DFT results

| formula | space group | case | measured | theory | remark | result |
|---|---|---|---|---|---|---|
| Ba2Mg6Si2Ge | No. 38 | - | - | HSEsol | - | calculated energy band gap 0.00 eV |
| SnSiMn6Ge4 | No. 191 | - | - | MACE-MPA-0 (machine-learned potential) | - | elastic stiffness coefficient c44 51.61 GPa; Hill-averaged Poisson ratio 0.237; longitudinal wave speed cL in a polycrystal 5.072 km/s; aggregate shear-wave velocity VS 2.976 km/s; Debye temperature from elastic constants 395.4 K |
| BeCuGaSe3 | No. 9 | (001) biaxial strain, ε = -0.5% | - | PBE0 | - | calculated lowest direct bandgap 2.841 eV |
| Rh2Pd2SbAs | P4mm | +2% uniaxial strain along [110], other dimensions held | - | r2SCAN | - | mean NN distance 2.484 angstrom; shortest Pd nearest-neighbour distance 2.463 angstrom; longest Pd bond length in the first coordination shell 2.936 angstrom |
| CaMnAsH | No. 129 | at p = 5 GPa | - | v2-sregTM | - | DOS near EF (about ±0.2 eV) 0.350 states/eV per atom; spin polarization P close to the Fermi level -25.29 %; max. atomic spin moment ms 1.892 μB |
| Na2HgSnCl6 | R3 | - | - | r2SCAN | - | elastic stiffness coefficient c33 37.62 GPa; elastic stiffness coefficient c44 9.68 GPa; Hill-averaged Poisson ratio 0.373; longitudinal wave speed cL in a polycrystal 3.299 km/s; aggregate shear-wave velocity VS 1.483 km/s; Debye temperature from elastic constants 166.8 K |
| Cs2CdSnTeSe3 | No. 8 | - | - | PBEsol | doubtful | CBM effective mass 0.49 m0 |
| NbCu2Al | P4/mmm | - | - | r2SCAN | - | volume 13.8 Å³ per atom |
| Ti3Si5C8 | No. 156 | - | - | PET-OMAD-S (machine-learned potential) | - | bulk modulus B0 187 GPa |
| Au2CoGeS4 | No. 31 | opposite spins on successive (001) layers | - | r2SCAN | - | cell parameter a 7.391 angstrom; lattice constant b 7.279 angstrom; c-axis length 6.253 angstrom; D_calc 6.454 g/cm3; mean NN distance 2.280 angstrom |
| Pb2CdZnSe4 | Pmmm | - | - | r2SCAN | - | DOS near EF (about ±0.2 eV) 0.165 states/eV per atom |
| CrMo2O8 | No. 164 | - | - | r2SCAN+rVV10 | - | volume 14.1 Å³ per atom |
| Mn2Ga5 | No. 127 | - | volume 15.19 Å³/atom (293 K, diffraction) | MACE-MPA-0 (machine-learned potential) | - | volume 15.0 Å³ per atom |
| HfTaSnS6 | P3m1 | - | - | MS2 | - | DOS near EF (about ±0.2 eV) 0.267 states/eV per atom |
| ZrPd2Ga | No. 225 | - | - | MACE-MPA-0 (machine-learned potential) | - | volume 16.9 Å³ per atom |
| Sc4ZrAg | P4/mmm | - | - | PBEsol | - | DOS near EF (about ±0.2 eV) 1.470 states/eV per atom; GH 32.19 GPa; Hill-averaged Young's modulus 83.39 GPa; elastic stiffness coefficient c11 111.6 GPa; elastic stiffness coefficient c12 28.76 GPa; elastic stiffness coefficient c13 58.91 GPa |
| Cd3Zn2Se2Te3 | No. 160 | +4.5% [1-100]/[0001] shear strain | - | HSE06 | - | calculated energy band gap 1.20 eV |
| Ta2Pd3Au4 | No. 12 | - | - | r2SCAN+SOC | - | DOS near EF (about ±0.2 eV) 0.396 states/eV per atom |
| Cd2GeSe4 | No. 82 | - | - | MS1 | - | hole effective mass (harmonic mean over directions) 0.347 m0 |
| Ba2AgAuIn | No. 44 | ε_[010] = +2.4%, uniaxial | - | r2SCAN | doubtful | shortest Ag nearest-neighbour distance 2.949 angstrom; longest Ag bond length in the first coordination shell 2.956 angstrom |
| PbCd2SnSe4 | Fmmm | - | - | r2SCAN | - | energy per atom referenced to the Pmmm atomic arrangement -24.65 meV/atom |
| TaTiPt10 | No. 47 | - | - | SevenNet-0 (machine-learned potential) | - | bulk modulus B0 217 GPa |
| antifluorite Rb2O | - | - | cohesive energy 2.58 eV per atom (heats of formation) | AFQMC | - | atomization energy per atom 2.545 eV per atom |
| In6Rh2Pt | No. 164 | - | - | LDA | - | DOS near EF (about ±0.2 eV) 0.525 states/eV per atom |
| CaB2O3F2 | No. 157 | - | - | PBEsol | - | elastic stiffness coefficient c44 10.00 GPa |
| MgRhNiIn | No. 216 | - | - | r2SCAN | - | formation energy per atom -0.39 eV per atom |
| TiMo5Al2 | No. 115 | - | - | vdW-DF2 | - | formation energy per atom -0.26 eV per atom |
| Mn2PtPdNi2 | No. 123 | at p = 6 GPa | - | LDA | - | DOS near EF (about ±0.2 eV) 1.398 states/eV per atom; spin polarization P close to the Fermi level 18.19 %; max. atomic spin moment ms 2.969 μB; E_MCA (positive: easy axis, negative: easy plane) 0.272 meV/atom; magnetocrystalline anisotropy energy density (positive for an easy axis) 3.641 MJ/m³; orbital magnetic moment of the most magnetic element 0.016 μB |
| Sr2CrTaO6 | P4/mcc | - | - | PBEsol | not the ground state | formation energy per atom -2.88 eV per atom |
| Fe3Al2B2 | No. 65 | - | - | MACE-MPA-0 (machine-learned potential) | - | lowest zone-center optical phonon frequency (negative if imaginary) 137.6 cm-1 |
| Zn2Hg3SSe4 | No. 160 | - | - | BEEF-vdW | - | volume 27.8 Å³ per atom |
| ordered MgSe0.5S0.5 | No. 115 | - | - | HSE06 | - | volume 24.4 Å³ per atom |